With r²SCAN, we obtain for MoTiC [I4$_1$md] a lattice constant a of 4.248 Å and a lattice constant c of 8.578 Å.
With r²SCAN, we obtain for GaNi$_2$V [P6$_3$/mmc] a lattice constant a of 3.947 Å and a lattice constant c of 7.325 Å.
With r²SCAN, we obtain for Nb$_2$HfGe [Cmcm] a lattice constant a of 3.642 Å, a lattice constant b of 19.79 Å, a lattice constant c of 4.049 Å, a density of 9.943 g/cm³, a mean distance to the nearest neighbour of 2.745 Å and a shortest distance between two atoms of 2.726 Å.
With PBEsol, we obtain for Al$_3$Pd [P2$_1$/m] a lattice constant a of 3.282 Å, a lattice constant b of 8.224 Å, a lattice constant c of 4.939 Å and a β of the conventional cell of 109.1 °.
With r²SCAN, we obtain for GaZnPdRh [P4mm] a lattice constant a of 3.040 Å and a lattice constant c of 5.952 Å.
Calculations on CrCoAs$_2$ [Pmn2$_1$] with PBEsol yield a lattice constant a of 3.465 Å, a lattice constant b of 5.335 Å, a lattice constant c of 5.950 Å, a density of 7.876 g/cm³, a mean distance to the nearest neighbour of 2.349 Å and a shortest distance between two atoms of 2.335 Å.
With r²SCAN, we obtain for Cd2Zn2S3Te [Pm] a lattice constant a of 6.735 Å, a lattice constant b of 4.112 Å and a lattice constant c of 7.092 Å.
With HSE06, we obtain for a Na substitutional on K ($\mathrm{Na_{K}}$) in KHO [P2$_1$/c] (1 in 24) (remark: doubtful: the cells may differ in a second way, such as a distortion that only some of them made, so their differences needn't come from the stated change) a lattice constant a of 5.726 Å, a lattice constant c of 7.901 Å and a change in volume per atom of -1.262 %.
With r²SCAN, we obtain for a Zn substitutional on Cu ($\mathrm{Zn_{Cu}}$) in SnCdCu$_2$Se$_2$Te$_2$ [Fmm2] (1 in 8) a lattice constant a of 8.652 Å, a lattice constant b of 8.578 Å, a lattice constant c of 11.96 Å, a mean distance from the doped site to its 4 nearest neighbours of 2.579 Å and a change in volume per atom of 1.506 %.
Calculations on Cd4HgSe5 [R3m] with r²SCAN yield a lattice constant a of 4.350 Å, a lattice constant c of 53.20 Å, a density of 5.971 g/cm³, a mean distance to the nearest neighbour of 2.660 Å and a shortest distance between two atoms of 2.658 Å.
With r²SCAN, we obtain for Zn$_4$YCa [Immm] a lattice constant a of 4.426 Å, a lattice constant b of 7.276 Å, a lattice constant c of 7.659 Å, a density of 5.259 g/cm³, a mean distance to the nearest neighbour of 2.732 Å and a shortest distance between two atoms of 2.556 Å.
With r²SCAN, we obtain for BaNi2Si [Pmmn] a lattice constant a of 4.029 Å, a lattice constant b of 6.495 Å, a lattice constant c of 6.041 Å, a density of 5.941 g/cm³, a mean distance to the nearest neighbour of 2.528 Å and a shortest distance between two atoms of 2.338 Å. When it is measured, a = 4.068, b = 6.58, c = 5.976 Å (X-ray diffraction, on the paper's own axes).
With r²SCAN, we obtain for a Rh substitutional on Al ($\mathrm{Rh_{Al}}$) in MAX-phase AlTi$_2$N (25% Rh) a lattice constant a of 2.970 Å, a lattice constant c of 13.47 Å, a mean distance from the doped site to its 12 nearest neighbours of 2.822 Å and a change in volume per atom of -1.532 %.
With r²SCAN, we obtain for an Au substitutional on Ti ($\mathrm{Au_{Ti}}$) in Pd$_2$Ti [I4/mmm] (20% Au) a lattice constant a of 3.241 Å, a lattice constant c of 8.754 Å, a mean distance from the doped site to its 14 nearest neighbours of 2.924 Å and a change in volume per atom of 0.690 %.
Calculations on F substituting for N in delta′-NbN [P63/mmc] (12.5% F) with r²SCAN yield a lattice constant a of 2.984 Å, a lattice constant c of 5.679 Å, a mean distance from the doped site to its 6 nearest neighbours of 2.321 Å and a change in volume per atom of 2.749 %.
With r²SCAN, we obtain for AgNiCa$_2$C [P4/mmm] a lattice constant a of 5.156 Å and a lattice constant c of 3.590 Å.
With r²SCAN, we obtain for Cu$_5$Pt [P2/m] a lattice constant a of 4.373 Å, a lattice constant b of 2.692 Å, a lattice constant c of 6.262 Å, a density of 11.56 g/cm³, a mean distance to the nearest neighbour of 2.519 Å and a β of the conventional cell of 92.74 °.
With r²SCAN, we obtain for PtMnGe [P-6m2] a lattice constant a of 4.271 Å and a lattice constant c of 2.937 Å.
With r2SCAN+D3(BJ), we obtain for Zr$_2$SSe$_3$ [Pmn2$_1$] a lattice constant a of 3.763 Å, a lattice constant b of 6.502 Å, a lattice constant c of 12.38 Å, a density of 4.951 g/cm³, a mean distance to the nearest neighbour of 2.624 Å and a mean distance from S to its 3 nearest neighbours of 2.562 Å.
With HSE06, we obtain for a Ni substitutional on Cu ($\mathrm{Ni_{Cu}}$) in spinel GeCu$_2$O$_4$ [I4$_1$/amd] (1 in 8) (remark: not the ground state) a lattice constant a of 5.609 Å, a lattice constant c of 9.393 Å, a mean distance from the doped site to its 4 nearest neighbours of 2.001 Å and a change in volume per atom of -3.384 %.
Calculations on a Ni-for-Fe substitution in tetragonal Nb₂FePd [P4/mmm] (12.5% Ni) with r²SCAN yield a lattice constant a of 2.815 Å, a lattice constant c of 7.585 Å, a mean distance from the doped site to its 12 nearest neighbours of 2.688 Å and a change in volume per atom of -0.003 %.
Calculations on V$_2$Ti$_5$HfN$_4$ [Pm] with r²SCAN yield a lattice constant a of 6.879 Å, a lattice constant b of 3.019 Å, a lattice constant c of 7.049 Å and a β of the conventional cell of 91.55 °.
With r²SCAN, we obtain for a Si substitutional on C ($\mathrm{Si_{C}}$) in hafnium lead carbide MAX phase (1 in 8) a lattice constant a of 3.417 Å, a lattice constant c of 14.61 Å, a mean distance from the doped site to its 6 nearest neighbours of 2.482 Å and a change in volume per atom of 3.029 %.
With r²SCAN, we obtain for Fe substituting for Ir (site 1 of 2) in Sc2Ir3Rh3B4 [P2/m] (1 in 6) a lattice constant a of 5.420 Å, a lattice constant b of 2.917 Å, a lattice constant c of 9.471 Å, a mean distance from the doped site to its 4 nearest neighbours of 2.053 Å and a change in volume per atom of -1.803 %.
Calculations on IrMgP [Pnma] with r²SCAN yield a lattice constant a of 6.387 Å, a lattice constant b of 3.887 Å, a lattice constant c of 7.158 Å, a density of 9.252 g/cm³, a mean distance to the nearest neighbour of 2.464 Å and a shortest distance between two atoms of 2.348 Å.
Calculations on a Rh substitutional on Mg ($\mathrm{Rh_{Mg}}$) in magnesium metasilicate post-perovskite (1 in 12) with HSE06 yield a lattice constant a of 2.676 Å, a lattice constant b of 9.164 Å, a lattice constant c of 6.694 Å, a mean distance from the doped site to its 8 nearest neighbours of 2.284 Å and a change in volume per atom of 1.490 %.
With r²SCAN, we obtain for CuAuY$_2$Si$_2$ [P-6m2] a lattice constant a of 4.176 Å and a lattice constant c of 7.858 Å.
Calculations on SnGe$_5$SSe$_5$ [Pm] with r²SCAN yield a lattice constant a of 6.825 Å, a lattice constant b of 3.936 Å and a lattice constant c of 10.72 Å.
With r²SCAN, we obtain for VNb$_2$Ta$_2$N$_5$ [P-6m2] a lattice constant a of 2.913 Å and a lattice constant c of 14.16 Å.
With r²SCAN, we obtain for a Mg substitutional on W ($\mathrm{Mg_{W}}$) in δ-tungsten mononitride [P-6m2] (1 in 18) a lattice constant a of 2.862 Å, a lattice constant c of 2.879 Å, a mean distance from the doped site to its 6 nearest neighbours of 2.204 Å and a change in volume per atom of -0.342 %.
With PBEsol, we obtain for a Pb substitutional on Bi ($\mathrm{Pb_{Bi}}$) in Bi$_3$Pd$_3$Sb [R-3] (1 in 12) a lattice constant a of 8.194 Å, a lattice constant c of 16.78 Å, a mean distance from the doped site to its 5 nearest neighbours of 2.935 Å and a change in volume per atom of -0.127 %.
With r²SCAN, we obtain for Al$_3$In$_5$N$_8$ [Pm] a lattice constant a of 5.403 Å, a lattice constant b of 6.735 Å and a lattice constant c of 5.898 Å.